Task: estimate the HSE06 result for TiNbRh6Tl4 (Cmmm).
Answer: density of states within about 0.4 eV of the Fermi energy 0.387 states/eV per atom

Q: What does r2SCAN give for Sb2AsTe (C2/m)?
A: The longitudinal sound velocity vl (polycrystalline) is 3.497 km s⁻¹, the vt (polycrystal) is 1.476 km s⁻¹ and the Debye temperature from elastic constants is 163.8 K.

Q: What does PBEsol give for Cu2GeS3 (Cm)?
A: The formation energy is -0.30 eV per atom.
Measurements on Cu2GeS3 (Cc) find a formation enthalpy of -213.7 kJ/mol (298 K, EMF with Cu4RbCl3I2 solid electrolyte).

Task: estimate the AM05 result for Cu4S (P-42_1c).
Answer: theoretical energy gap 0.00 eV

Task: estimate the SevenNet-l3i5 (machine-learned potential) result for BaSrCuP2 (Cmc21).
Answer: lowest optical-branch frequency at the BZ center (negative for an imaginary mode) 49.65 cm⁻¹

Q: What does r2SCAN+D3(BJ) give for C2H8NO2P (P2_1/c)?
A: The average volume per atom is 8.2 Å^3/atom.

Q: What does PBEsol give for H4MnAs3NS6 (R3) (biaxially strained by +1.5% in the (0001) plane)?
A: The theoretical energy gap is 0.91 eV.
Measurements on unstrained H4MnAs3NS6 (R3) find a band gap of 2.08 eV (optical absorption edge).

Q: What does r2SCAN+D3(BJ) give for Mg2Ga2O2Se3 (P-3m1)?
A: The me* is 0.21 mₑ.

Q: What does LDA give for V4Pd (Fmmm)?
A: The theoretical energy gap is 0.00 eV.

Q: What does HSE06 give for CdMg5Te6 (P3m1)?
A: The theoretical lowest direct bandgap is 2.560 eV.

Task: estimate the r2SCAN result for InGeTe2 (P4/mmm).
Answer: average volume per atom 28.4 Å^3/atom

Q: What does r2SCAN give for hexagonal close-packed Ru (biaxially strained by +1.6% in the (0001) plane, cell otherwise fixed) (remark: without LO-TO splitting)?
A: The top zone-centre optical mode is 249 cm⁻¹.

Q: What does r2SCAN give for ordered Si0.5Ge0.25Sn0.25 (P2/m) (biaxially strained by +1.5% in the (010) plane, cell otherwise fixed)?
A: The E_strain is 5.442 meV/atom and the half-trace of the in-plane stress tensor (compression negative) is 2.457 GPa.

Task: estimate the r2SCAN result for NiV2S4 (C2/m) (using the NiAl2S4 cell parameters) (remark: doubtful: the cells may be in different spin or electronic states, so their differences needn't come from the stated change).
Answer: bulk modulus 76 GPa

Q: What does r2SCAN give for Ta4SiC2P (P-6m2)?
A: The density of states within about 0.2 eV of the Fermi energy is 0.239 states/eV per atom.

Q: What does r2SCAN give for rhombohedral AgBiSe2 (R-3m)?
A: The average volume per atom is 24.8 Å^3/atom.
In experiments on it, the volume is 24.77 Å³/atom (diffraction).

Task: estimate the MACE-MPA-0 (machine-learned potential) result for Ba2SrAl2SnSe9 (P-3m1).
Answer: formation energy -0.97 eV per atom

Task: estimate the r2SCAN-L result for ordered In0.25Ga0.75N (R3m).
Answer: average volume per atom 12.5 Å^3/atom

Task: estimate the PET-OMat-S (machine-learned potential) result for SiTe2 (Pa-3).
Answer: average volume per atom 27.0 Å^3/atom

Q: What does PET-OMat-S+D3(BJ) (machine-learned potential) give for Cd5HgSe4Te2 (P3m1)?
A: The elastic tensor component C44 is 11.32 GPa, the polycrystalline Poisson's ratio ν (Hill average) is 0.369, the longitudinal sound velocity vl (polycrystalline) is 3.230 km s⁻¹, the vt (polycrystal) is 1.472 km s⁻¹ and the Debye temperature from elastic constants is 157.6 K.

Q: What does r2SCAN+D4 give for Kr (Fm-3m) (remark: doubtful)?
A: The hole conductivity effective mass (directional harmonic mean) is 2.111 mₑ.

Task: estimate the WC result for Co5Ga (Cmmm) (spins ferromagnetic).
Answer: density of states within about 0.4 eV of the Fermi energy 1.263 states/eV per atom, DOS spin polarization near EF -52.30 % and maximum spin magnetic moment on a single atom 1.445 μ_B

Task: estimate the HSE06 result for HfNiSi2 (Pmn2_1) (using the NiPtSi2 cell parameters).
Answer: density of states within about 0.2 eV of the Fermi energy 0.208 states/eV per atom

Task: estimate the optPBE-vdW result for wurtzite HgTe.
Answer: relative energy vs. the P63/mmc polymorph -127.1 meV/atom